First-principles data

## monoclinic Pt5Se4 (space group P21/c, No. 14)
rVV10 results
average volume per atom: 20.0 Å^3/atom
experiment: volume 18.35 Å³/atom (diffraction)

## Be (space group P63/mmc)
BLYP results
average volume per atom: 7.9 Å^3/atom
experiment: volume 8.11 Å³/atom (diffraction)

## CuAl2-type diiron boride
MACE-MPA-0 (a learned potential that was trained on PBE), at its own relaxed structure and not DFT's results
average volume per atom: 9.0 Å^3/atom
experiment: volume 9.24 Å³/atom (diffraction)

## T′-neodymium cuprate (space group I4/mmm, No. 139)
MS2 results
average volume per atom: 13.5 Å^3/atom
experiment: volume 13.57 Å³/atom (293 K, diffraction)

## laurite (ruthenium disulfide)
vdW-DF-cx results
average volume per atom: 14.7 Å^3/atom
experiment: volume 14.72 Å³/atom (diffraction)

## monoclinic CuCd(SeO3)2 (space group P21/c, No. 14)
LAK results
average volume per atom: 14.7 Å^3/atom
experiment: volume 14.13 Å³/atom (293 K, diffraction)

## monoclinic Pb2NbO2(SeO3)2Cl (space group P21, No. 4)
MS2 results
average volume per atom: 16.7 Å^3/atom
experiment: volume 16.40 Å³/atom (293 K, diffraction)

## C15 LaRu2
BLYP results
average volume per atom: 20.2 Å^3/atom
experiment: volume 19.10 Å³/atom (diffraction)

## orthorhombic BaHgSe2 (space group Pmc21, No. 26)
revPBE+D3 results
average volume per atom: 30.6 Å^3/atom
experiment: volume 30.76 Å³/atom (153 K, diffraction)

## cotunnite-type barium hydride
GGA-PBEsol results
average volume per atom: 17.6 Å^3/atom
experiment: volume 18.54 Å³/atom (diffraction)

## dolomite CaMg(CO3)2 (space group R-3)
revTPSS results
average volume per atom: 10.8 Å^3/atom
experiment: volume 10.67 Å³/atom (diffraction)

## hexagonal Mo5Ge3 (space group P63/mcm, No. 193)
BEEF-vdW results
average volume per atom: 15.5 Å^3/atom

## inverse spinel nickel ferrite (space group Imma, No. 74)
HSE results
average volume per atom: 10.3 Å^3/atom

## AlB2-type manganese diboride
r²SCAN results
average volume per atom: 7.9 Å^3/atom
experiment: volume 7.93 Å³/atom (diffraction)

## cubic GdIn3 (space group Pm-3m, No. 221)
rVV10 results
average volume per atom: 25.9 Å^3/atom

## FeCr2O4 (space group Fd-3m)
rev-vdW-DF2 results
average volume per atom: 10.3 Å^3/atom
experiment: volume 10.50 Å³/atom (diffraction)